Crystal, Space group, System, Theory, Remark, Result, experimental value
Cd4S3Se, C2/m, -0.5% biaxial strain in the (001) plane, PBE, -, electronic DOS in a window of about ±0.2 eV centered on the Fermi energy 0.060 states/eV per atom; total energy per atom referenced to zero strain 0.554 meV/atom; mean in-plane stress σ_∥ (positive = tensile) -0.607 GPa, -
NbFeSn₂O₆, "P4/mmm, tetragonal", -, LDA, -, electronic DOS in a window of about ±0.2 eV centered on the Fermi energy 0.340 states/eV per atom; spin polarization P close to the Fermi level -62.06 %; maximum local spin moment 2.136 μB, -
ReCrO₆, "P4mm, tetragonal", -, PBEsol, -, density 5.474 g/cm^3; average nearest-neighbor distance 1.747 Å; length of lattice vector a 5.130 Å; lattice parameter c 3.851 Å; mean Re-site bond distance (CN = 6) 1.880 Å, -
LiCs₂SbI₆, "Fm-3m, cubic", +1.5% isotropic strain within the (001) plane, SevenNet-0 (machine-learned potential), without LO-TO splitting, highest Γ-point phonon frequency 178 cm-1, -
Ti₂YKO₆, "P4/mmm, tetragonal", -, r²SCAN, -, E_form -3.32 eV atom⁻¹, -
Ba₃SiS, "P3m1, trigonal", P = 2 GPa, PBE+SOC, -, average volume per atom 35.4 Å^3/atom, -
lithium bromide, "I4/mmm, tetragonal", -, HSE06@PBE, -, calculated band gap 5.71 eV, "LiBr (rock salt, Fm-3m): band gap = 7.6 eV (mostly low-temperature values)"
Mo2Se3Te, P3m1, -2% biaxial strain in the (0001) plane, rev-vdW-DF2, -, calculated band gap 0.62 eV, "Mo2Se3Te (alloy, P63/mmc): optical gap = 1.42 eV (1 layer, photoluminescence peak)"
Mo₃WS₅Se₃, "Pm, monoclinic", shear strain of +4.5% between the [010] and [001] directions, PET-OMat-S+D3(BJ) (machine-learned potential), without LO-TO splitting, highest Γ-point phonon frequency 445 cm-1, -
MoHfN₂, "Imm2, orthorhombic", -, r²SCAN, -, electronic DOS in a window of about ±0.2 eV centered on the Fermi energy 0.350 states/eV per atom, -
W₂GaCuO₈, "P2, monoclinic", -3.6% axial strain in the [001] direction, r²SCAN, -, average volume per atom 10.6 Å^3/atom, -
alpha-silicon nitride, -, -3% isotropic strain within the (0001) plane, PET-OMAD-S+D3(BJ) (machine-learned potential), -, average volume per atom 10.0 Å^3/atom, unstrained Si3N4 (P31c): volume = 10.49 Å³/atom (diffraction)